DFT results

- 4H-silicon carbide: PBE0@PBE computed VBM–CBM gap 3.83 eV [expt.: band gap = 3.26 eV (4H, below 5 K)]
- Ge2Sb2Te5 (Cm): HSEsol computed VBM–CBM gap 0.00 eV [expt.: Ge2Sb2Te5 (phase not stated): optical gap = 0.5 eV (polycrystal, optical absorption)]
- WMo2S6, ultrathin sheet: GFN1-xTB (tight binding) computed VBM–CBM gap 1.41 eV
- Zr3Ti2N5 (I4/mmm): DFT-PBEsol computed VBM–CBM gap 0.00 eV
- ordered In0.4Al0.6P0.4As0.6 (R3m), biaxially strained by -0.5% in the (11-20) plane: SCAN computed VBM–CBM gap 1.21 eV
- CuAlF4 (Cmmm), at 2 gigapascals: GW (G₀W₀@LDA) computed VBM–CBM gap 3.42 eV
- CuGa2Al3O8 (Cm), +1.12% shear strain between [001] and [010]: DFT-PBEsol (remark: doubtful: the gap is so narrow that the bands may be crossed or inverted) computed VBM–CBM gap 0.06 eV
- Mo2S3Se, sheet, -1.2% biaxial strain in its plane: HSE06@PBE computed VBM–CBM gap 2.21 eV
- ZrSi2C3 (I-4m2): DFT-PBEsol computed VBM–CBM gap 0.20 eV
- orthorhombic perovskite barium titanate, biaxially strained by -2.4% in the (100) plane: GW (G₀W₀@PBEsol) computed VBM–CBM gap 3.77 eV [expt.: unstrained BaTiO3 (perovskite, P4mm): band gap = 3.3 eV (approximate)]
- BaPbTi2O6 (Imm2), biaxially strained by -1.5% in the (001) plane: PBE0 computed VBM–CBM gap 4.41 eV
- HgAsNI2 (Amm2), at 6 gigapascals: HSE06@PBE computed VBM–CBM gap 1.40 eV
- SnCdO2 (P4mm): PBE0@PBE computed VBM–CBM gap 1.75 eV
- HfTa (Cmmm), in the TiTa lattice: r2SCAN+SOC computed VBM–CBM gap 0.00 eV
- RbBe2BO3F2 (R32): RPBE+D3 computed VBM–CBM gap 6.21 eV [expt.: optical gap = 8.18 eV (UV absorption edge)]
- Mg4HfSiO8 (F-43m): PBE0+D3(BJ)-ATM computed VBM–CBM gap 6.88 eV